strontium orthostannate (P4_2/ncm, No. 138), manganese-on-tin substitution (Mn_Sn), 1 in 4 by hybrid DFT (HSE06) → computed widest gap in the density of states around E_F 3.020 eV, computed HOMO-LUMO energy gap ΔE_HL 3.020 eV, net spin magnetisation per cell 3 μ_B, largest single-site spin moment (m_max) 2.760 μ_B [observed: undoped Sr2SnO4 (Cmce): optical gap = 4.6 eV (roughly, at an unstated temperature, by optical absorption)]
K2PdS2 (potassium palladium sulfide) (Immm, No. 71), gallium-on-palladium substitution (Ga_Pd), 1 in 7 by hybrid DFT (HSE06) → computed widest gap in the density of states around E_F 2.118 eV, computed HOMO-LUMO energy gap ΔE_HL 0.000 eV